At the PBEsol level, Ta substituting for Ti in BaSrHfTiO6 (space group I-4) (1 in 4) shows a unit-cell edge length a of 5.715 Å, a c of 8.113 Å, a ⟨d⟩ from the doped site to its 6 NNs of 1.986 Å and a relative change in volume per atom of 1.300 %.

According to PBEsol, NaGdSSe (space group R3m) has a unit-cell edge length a of 4.054 Å, a c of 20.19 Å, a density ρ of 5.049 g/cc, a mean nearest-neighbour distance of 2.829 Å and a shortest nearest-neighbor distance of 2.756 Å.

At the PBE level, S incorporated on the N sublattice (next to 3 Al and 3 In) in ScInAl₂N₄ (space group R3m, no. 160) (substituted fraction x = 1/16) shows a unit-cell edge length a of 3.115 Å, a c of 30.86 Å, a ⟨d⟩ from the doped site to its 6 NNs of 2.398 Å and a relative change in volume per atom of 4.131 %.

At the PBE level, GaAlN₂ (space group I4̄2d, no. 122) shows a unit-cell edge length a of 4.473 Å and a c of 8.952 Å.

At the r²SCAN level, Ga incorporated on the Cd sublattice in CdCr₂Se₄ (space group I4₁/amd, no. 141) (substituted fraction x = 1/4) shows a unit-cell edge length a of 7.624 Å, a c of 10.79 Å, a ⟨d⟩ from the doped site to its 4 NNs of 2.486 Å and a relative change in volume per atom of -0.770 %.

At the PBEsol level, AuCu2Sn3 (space group C2/m) shows a unit-cell edge length a of 21.76 Å, a unit-cell parameter b of 4.192 Å, a c of 5.178 Å, a density ρ of 9.563 g/cc, a mean nearest-neighbour distance of 2.635 Å and a lattice angle β of the conventional cell of 90.16 °.

At the PBE level, Cd₃SeTe₂ (space group P3m1, no. 156) shows a unit-cell edge length a of 4.585 Å and a c of 11.22 Å.

According to PBE, Se incorporated on the N sublattice in willemite-II Si₃N₄ (space group I4̄3d, no. 220) (substituted fraction x = 1/16) has a unit-cell edge length a of 6.638 Å, a ⟨d⟩ from the doped site to its 3 NNs of 2.257 Å and a relative change in volume per atom of 6.097 %.

At the rev-vdW-DF2 level, Mo₂S₂TeSe (space group P3m1, no. 156) shows a unit-cell edge length a of 3.290 Å and a c of 25.72 Å.

At the rVV10 level, Cr incorporated on the Pt sublattice in SnPtSe₄ (space group P3̄m1, no. 164) (substituted fraction x = 1/4) shows a unit-cell edge length a of 3.874 Å, a c of 11.12 Å, a ⟨d⟩ from the doped site to its 6 NNs of 2.580 Å and a relative change in volume per atom of -0.571 %.

At the r²SCAN level, Y incorporated on the Hf sublattice in cubic Laves phase HfW₂ (substituted fraction x = 1/8) shows a unit-cell edge length a of 7.615 Å, a ⟨d⟩ from the doped site to its 16 NNs of 3.213 Å and a relative change in volume per atom of 1.118 %.

According to PBE, CSi₃ (space group R3m, no. 160) has a unit-cell edge length a of 3.412 Å, a c of 17.73 Å, a density ρ of 2.683 g/cc, a mean nearest-neighbour distance of 2.035 Å and a shortest nearest-neighbor distance of 1.924 Å.

According to r²SCAN, N incorporated on the O sublattice in beta-cristobalite SiO₂ (space group I4̄2d, no. 122) (substituted fraction x = 1/16) has a unit-cell edge length a of 4.958 Å, a c of 7.410 Å, a ⟨d⟩ from the doped site to its 2 NNs of 1.702 Å and a relative change in volume per atom of 1.117 %.

At the PBE+D3(BJ) level, MnCo₂O₆ (space group C2/m, no. 12) shows a unit-cell edge length a of 12.08 Å, a unit-cell parameter b of 2.841 Å, a c of 5.534 Å, a density ρ of 4.790 g/cc, a mean nearest-neighbour distance of 1.882 Å and a lattice angle β of the conventional cell of 101.2 °.

According to rev-vdW-DF2, Al incorporated on the Ge sublattice in GeSb₂Te₄ (space group R3m, no. 160) (substituted fraction x = 1/4) has a unit-cell edge length a of 4.268 Å, a c of 41.21 Å, a ⟨d⟩ from the doped site to its 3 NNs of 2.785 Å and a relative change in volume per atom of -0.682 %.

At the PBE level, vanadium on a lattice site in bcc Nb (substituted fraction x = 1/32) shows a unit-cell edge length a of 3.301 Å, a ⟨d⟩ from the doped site to its 8 NNs of 2.819 Å and a relative change in volume per atom of -0.744 %.

At the PBEsol level, a sheet of WS2 shows a unit-cell edge length a of 3.146 Å and a vertical distance between the top and bottom atoms of 3.138 Å.

At the PBE level, GaAl₃N₄ (space group Cm, no. 8) shows a unit-cell edge length a of 11.53 Å, a unit-cell parameter b of 3.150 Å and a c of 10.91 Å.

At the PBEsol level, As incorporated on the C sublattice (site 6 of 6) in TiSiC₂ (space group P3m1, no. 156) (substituted fraction x = 1/24) shows a unit-cell edge length a of 3.193 Å, a c of 16.12 Å, a ⟨d⟩ from the doped site to its 4 NNs of 2.299 Å and a relative change in volume per atom of 2.544 %.

According to r²SCAN, HfTi₇Si₈ (space group Fmmm, no. 69) has a unit-cell edge length a of 7.367 Å, a unit-cell parameter b of 8.519 Å and a c of 15.14 Å.

According to PBEsol, F incorporated on the O sublattice (site 5 of 5) in WReO₆ (space group Pmma, no. 51) (substituted fraction x = 1/24) has a unit-cell edge length a of 5.352 Å, a unit-cell parameter b of 3.764 Å, a c of 10.71 Å, a ⟨d⟩ from the doped site to its 2 NNs of 2.075 Å and a relative change in volume per atom of 0.510 %.

At the PBE level, In4P3As (space group R3m) shows a unit-cell edge length a of 4.245 Å and a c of 41.58 Å.

At the PBE level, fluorite CdF₂ (space group Fm3̄m, no. 225) shows a unit-cell edge length a of 5.489 Å. As measured, it has a = 5.388 Å.

According to PBE+D3(BJ), Ta incorporated on the W sublattice (next to 5 S and 1 Te) in W₄S₅Te₃ (space group Cm, no. 8) (substituted fraction x = 1/8) has a unit-cell edge length a of 26.27 Å, a unit-cell parameter b of 3.296 Å, a c of 5.666 Å, a ⟨d⟩ from the doped site to its 6 NNs of 2.502 Å and a relative change in volume per atom of 0.448 %.